Computed values

optB88-vdW predicts that corundum-type Ga2O3 (+3% equibiaxial strain in (10-10)) has a volume of 10.6 Å³ per atom. Experiment gives unstrained Ga2O3 (C2/m) a volume of 10.44 Å³/atom (273 K, diffraction).
rVV10 gives CH2ClF (space group P21) (under 4 GPa) a volume of 10.5 Å³ per atom. As measured, CH2ClF (P21) at ambient pressure has a volume of 13.39 Å³/atom (30 K, diffraction).
DFT-PBEsol predicts that In2CuAgTe4 (space group I-42m) (+1% equibiaxial strain in (001)) has a volume of 31.4 Å³ per atom.
PET-OMAD-S (machine-learned potential) predicts that Al4In3P7 (space group R3m) (under uniaxial strain of +3.6% in the [1-100] direction) has a volume of 22.8 Å³ per atom.